A15 Cr3Ge, -1.5% biaxial strain in the (111) plane by r2SCAN -> volume 11.5 Å³ per atom
trigonal CdMg2O3 (No. 164) by r2SCAN -> theoretical band gap 2.67 eV
tetragonal Rh3Si (No. 140) by PET-OMAD-S (machine-learned potential) -> lowest optical phonon at the zone centre (negative if imaginary) 61.84 cm⁻¹
CdO (R3m), +2% uniaxial strain along [0001] by B3LYP+SOC -> theoretical band gap 1.33 eV [measured: unstrained CdO (Fm-3m): optical gap = 2.5 eV]
NbNiCo4 (F-43m), on the lattice of NbIrCo4 by PBEsol -> lowest optical phonon at the zone centre (negative if imaginary) 79.83 cm⁻¹
rhombohedral Hf3BN (No. 160) by PBEsol -> resistivity times mean free path, ρλ (along c) 19.32 10⁻¹⁶ Ω m², Poisson's ratio (Hill average) 0.329, longitudinal speed of sound in a polycrystal 4.367 km/s, transverse speed of sound in a polycrystal 2.203 km/s, elastic Debye temperature 299.8 K
hexagonal PtZn2Si (No. 194) by r2SCAN -> resistivity at 300 K 19.8 μΩ cm
tetragonal LaAu2Ag2 (No. 139) by PBEsol -> resistivity times mean free path, ρλ (in the basal plane) 18.82 10⁻¹⁶ Ω m², resistivity times mean free path, ρλ (along c) 11.49 10⁻¹⁶ Ω m², Poisson's ratio (Hill average) 0.393
trigonal WMo5N3 (No. 156) by vdW-DF2 -> density of states within about 0.2 eV of the Fermi level 0.630 states/eV per atom
orthorhombic BaCuInSn2 (No. 44) by PBEsol -> longitudinal speed of sound in a polycrystal 3.586 km/s, transverse speed of sound in a polycrystal 1.980 km/s, elastic Debye temperature 222.6 K
AlSb (F-43m), -3.6% biaxial strain in the (001) plane by HSE06 -> volume 28.2 Å³ per atom [measured: unstrained AlSb (F-43m): volume = 28.86 Å³/atom (diffraction)]
cubic Rb3SO4F (No. 215) by SevenNet-l3i5 (machine-learned potential) -> lowest optical phonon at the zone centre (negative if imaginary) 31.71 cm⁻¹
trigonal PbRuTeO6 (No. 149), -2% biaxial strain in the (0001) plane by PBEsol -> lowest optical phonon at the zone centre (negative if imaginary) 81.74 cm⁻¹
monoclinic In2GaAlP3Bi (No. 8) by MACE-MPA-0 (machine-learned potential) -> bulk modulus 62 GPa
tetragonal Li2AgPO4 (No. 121) by mBJ -> theoretical smallest direct gap 4.790 eV
monoclinic Be4Si3CN8 (No. 5) by r2SCAN -> hole mass (harmonic mean over directions) 1.177 m_e, highest zone-centre vibration of the computed cell 1050 cm⁻¹